* magnesium lanthanum nickel silicide MgLaNi2Si2 (#12): r2SCAN-L density of states within about 0.4 eV of the Fermi level 0.599 states/eV per atom
* intermetallic Mg2PdSn2 (#141), (001) face, slab thickness = 19.6 Å: r2SCAN+D3(BJ)-ATM density of states within about 0.2 eV of the Fermi level 0.312 states/eV per atom
* G-phase Al16Ni7Ti6: r2SCAN meta-GGA energy of formation -0.61 eV per atom
* ZnSnSSe (#160), 2D form, 2L: DFT-LDA hole mass (harmonic mean over directions) 1.750 m_e
* MnYSiN (#129), (100) face, slab thickness = 3.6 Å: vdW-DF2 density of states within about 0.2 eV of the Fermi level 0.735 states/eV per atom, largest spin moment on one atom 0.000 μB
* cesium silver chloride Cs2AgCl7 (#139), (010) face, slab thickness = 15.1 Å: r2SCAN+D4 electron affinity 6.19 eV
* Ge3Si3N8 (#9), neutral Si monovacancy (site 1 of 3), simulation box of 28 atoms: LAK net spin moment of the cell 4 μB, largest spin moment on one atom 0.742 μB
* SnGe2Te3 (#156): rVV10 volume 31.0 Å³ per atom
* Hf4NbMoC6 (Amm2): PET-MAD-S 1.6 (machine-learned potential) shear modulus (Hill average) 134.6 GPa, Young's modulus (Hill average) 341.1 GPa, highest zone-centre vibration of the computed cell 690.6 cm⁻¹, Poisson's ratio (Hill average) 0.267, longitudinal speed of sound in a polycrystal 6.100 km/s, transverse speed of sound in a polycrystal 3.439 km/s
* AlSI (#31): r2SCAN+D3(BJ) lattice constant a 3.816 Å, lattice constant b 9.087 Å, lattice constant c 5.142 Å, density 3.463 g/cm³, mean distance to the nearest neighbour 2.344 Å, mean distance from Al to its 4 nearest neighbours 2.344 Å
* V2MoCr (Fm-3m), neutral V-on-Mo antisite, 32-atom cell: DFT-LDA density of states within about 0.4 eV of the Fermi level 1.040 states/eV per atom
* mercury platinum chloride HgPtCl6 (#12): PET-OMat-S+D3(BJ) (machine-learned potential) bulk modulus 21 GPa
* CoPdAs6 (C2/m), neutral Pd vacancy, 32-atom cell: r2SCAN meta-GGA density of states within about 0.4 eV of the Fermi level 0.304 states/eV per atom
* calcium platinum lead oxide CaPtPb2O6 (#65), neutral Ca-on-Pb antisite defect, simulation box of 30 atoms: DFT (PBEsol) density of states within about 0.4 eV of the Fermi level 0.481 states/eV per atom
* intermetallic Ir3Rh (#139), (100) face, slab thickness = 9.5 Å: r2SCAN+rVV10 density of states within about 0.2 eV of the Fermi level 1.076 states/eV per atom
* La2CaSbN (#123), neutral interstitial O, simulation box of 30 atoms: HSEsol density of states within about 0.4 eV of the Fermi level 0.491 states/eV per atom
* CsAgO (I4/mmm): DFT-LDA energy of formation -0.89 eV per atom
* Al2AsBi (#122), (110) face, slab thickness = 4.3 Å: TPSS (remark: doubtful: it includes the strain energy of another functional's geometry) surface energy 0.42 J/m²
* NaCsPo (#129), (100) face, slab thickness = 10.7 Å: r2SCAN meta-GGA surface energy 0.27 J/m²
* geikielite (magnesium titanate) (#148): DFT (PBEsol) volume 10.2 Å³ per atom [lab value: volume 10.25 Å³/atom (diffraction)]
* intermetallic VPd, (001) slab, t ≈ 12 Å, outermost Pd atoms replaced with Ni: vdW-DF-cx work function 4.57 eV
* intermetallic Ni2AuIn2 (#156): HSEsol density of states within about 0.4 eV of the Fermi level 0.381 states/eV per atom
* palladium telluride Pd2Te3 (#167), (10-11) face, slab thickness = 5.8 Å: r2SCAN meta-GGA work function 4.92 eV
* intermetallic LaRhAl2, (001) slab, about 11 Å thick, orientation given in the ordered crystal's axes, with indium in place of the outermost aluminum: HSE06 hybrid DFT density of states within about 0.2 eV of the Fermi level 0.574 states/eV per atom